Computed values

## LiCo₃Rh₄ (No. 229)
r²SCAN results
theoretical E_gap: 0.0 eV

## antimony telluroiodide (No. 12)
HSE06 results
theoretical E_gap: 1.2 eV
experimental value: SbTeI (phase not stated): optical gap 1.28 eV (in the basal plane, light polarised E perpendicular to c)

## Tl₂Cu₃O₄ (No. 12)
r2SCAN+rVV10 results
theoretical E_gap: 0.8 eV

## Ti₂OsPt₃Zn₂ (No. 160)
r²SCAN results
theoretical E_gap: 0.0 eV

## layered perovskite Rb₂MgF₄
HSE06 results
theoretical E_gap: 8.6 eV

## cesium hexafluoroiodate(V) (No. 225)
PBE results
theoretical E_gap: 4.2 eV

## BaPt3Al4 (P4/mmm)
r²SCAN results
theoretical E_gap: 0.0 eV

## platinum dioxide (No. 162)
HSE06+D3 results
theoretical E_gap: 1.7 eV
experimental value: PtO2 (P-3m1): band gap 1.8 eV (nanostructure, quoted from Jin et al.)